Relaxed structures from a DFT study of SnO2 (P42/mnm) with Pb on 2.08% of the Sn sites (5.7×10²⁰ cm⁻³); periodic array of neutral dopants, at the undoped r2SCAN lattice

They can include metastable forms, forms that only their symmetry keeps from distorting, and reference structures, such as a clean host or a free molecule. Many lattices were held, and may come from another functional.

A doped cell (96 O, 1 Pb and 47 Sn atoms), relaxed in r2SCAN on the undoped crystal's lattice:
144
Lattice="-9.5187 9.5187 0 -9.5187 -9.5187 0 9.5187 0 9.6027" pbc="T T T"
O -8.017 -8.017 0
O -10.966 -6.228 0
O -6.204 -6.204 0
Sn -9.516 -4.763 0
Sn -4.759 -4.759 0
O -12.825 -3.306 0
O -8.062 -3.306 0
O -3.315 -3.315 0
O -10.975 -1.456 0
O -6.213 -1.456 0
O -1.501 -1.501 0
O -15.747 -1.447 0
Sn -14.282 0.002 0
Sn -9.519 0 0
Sn -4.756 -0.002 0
Pb 0 0 0
O -3.291 1.447 0
O -12.825 1.456 0
O -8.063 1.456 0
O -10.975 3.306 0
O -6.213 3.306 0
Sn -9.521 4.763 0
Sn -4.759 4.759 0
O -8.071 6.228 0
Sn -7.122 -7.122 1.612
O -8.591 -5.68 1.604
O -10.446 -3.838 1.598
O -5.684 -3.835 1.603
Sn -11.899 -2.381 1.598
Sn -7.138 -2.381 1.599
Sn -2.396 -2.396 1.612
O -13.357 -0.927 1.598
O -8.593 -0.926 1.595
O -3.839 -0.928 1.604
O -15.199 0.928 1.604
O -10.444 0.926 1.595
O -5.68 0.927 1.598
Sn -11.9 2.381 1.599
Sn -7.138 2.381 1.598
Sn -2.391 2.391 1.608
O -13.354 3.835 1.603
O -8.591 3.838 1.598
O -3.839 3.839 1.6
O -10.446 5.68 1.604
O -5.68 5.68 1.6
Sn -7.128 7.128 1.608
O -0.947 0.947 1.681
O -8.572 8.572 1.681
O -6.21 -6.21 3.212
Sn -9.52 -4.758 3.202
Sn -4.759 -4.759 3.202
O -8.063 -3.305 3.199
O -3.308 -3.308 3.212
O -10.974 -1.455 3.195
O -6.214 -1.455 3.199
O -1.46 -1.46 3.206
Sn -14.277 -0.002 3.202
Sn -9.519 0 3.188
Sn -4.761 0.002 3.202
Sn 0 0 3.234
O -12.824 1.455 3.199
O -8.063 1.455 3.195
O -3.319 1.467 3.209
O 1.46 1.46 3.206
O -10.974 3.305 3.199
O -6.214 3.305 3.2
O -1.467 3.319 3.209
Sn -9.517 4.758 3.202
Sn -4.759 4.759 3.206
O -8.052 6.2 3.209
O -3.305 6.214 3.2
O -6.2 8.052 3.209
Sn -2.382 -7.137 4.797
O -3.836 -5.683 4.799
O -10.441 -3.832 4.802
O -5.683 -3.836 4.799
O -0.922 -3.832 4.801
Sn -11.896 -2.378 4.796
Sn -7.137 -2.382 4.797
Sn -2.378 -2.378 4.807
Sn 2.382 -2.382 4.805
O -13.35 -0.922 4.802
O -8.592 -0.927 4.782
O -3.832 -0.922 4.801
O 0.927 -0.927 4.821
O -10.445 0.927 4.782
O -5.687 0.922 4.802
O -0.927 0.927 4.821
O 3.832 0.922 4.801
Sn -7.141 2.378 4.796
Sn -2.382 2.382 4.805
Sn 2.378 2.378 4.807
O -8.597 3.832 4.802
O -3.836 3.836 4.803
O 0.922 3.832 4.801
O -5.683 5.683 4.803
O -3.319 -8.052 6.394
O -6.214 -6.214 6.403
O -1.467 -6.2 6.394
Sn -4.759 -4.759 6.397
Sn -0.002 -4.758 6.401
O -8.052 -3.319 6.394
O -3.305 -3.305 6.403
O 1.455 -3.305 6.404
O -10.978 -1.46 6.397
O -6.2 -1.467 6.394
O -1.455 -1.455 6.408
O 3.305 -1.455 6.404
Sn -9.519 0 6.369
Sn -4.758 -0.002 6.401
Sn 0 0 6.415
Sn 4.758 0.002 6.401
O -8.059 1.46 6.397
O -3.305 1.455 6.404
O 1.455 1.455 6.408
O -6.21 3.308 6.391
O -1.455 3.305 6.404
Sn -4.759 4.759 6.401
Sn 0.002 4.758 6.401
O -3.308 6.21 6.391
O -0.947 -8.572 7.922
O -8.572 -0.947 7.922
Sn -2.391 -7.128 7.994
O -3.839 -5.68 8.003
O 0.928 -5.68 7.998
O -5.68 -3.839 8.003
O -0.927 -3.838 8.005
O 3.835 -3.835 8
Sn -7.128 -2.391 7.994
Sn -2.381 -2.381 8.004
Sn 2.381 -2.381 8.003
O -3.838 -0.927 8.005
O 0.926 -0.926 8.008
O 5.68 -0.928 7.998
O -5.68 0.928 7.998
O -0.926 0.926 8.008
O 3.838 0.927 8.005
Sn -7.122 2.396 7.99
Sn -2.381 2.381 8.003
Sn 2.381 2.381 8.004
O -3.835 3.835 8
O 0.927 3.838 8.005
O -0.928 5.68 7.998
Sn -2.396 7.122 7.99
